lanthanum diselenide in P4bm, #100
functional: HSE06
calculated E_gap: 0.71 eV
expt.: LaSe2 (P21/c): band gap 1.06 eV (film, optical transmission)

silver(II) fluorosulfate in P21/c, #14
functional: HSE06
calculated E_gap: 1.99 eV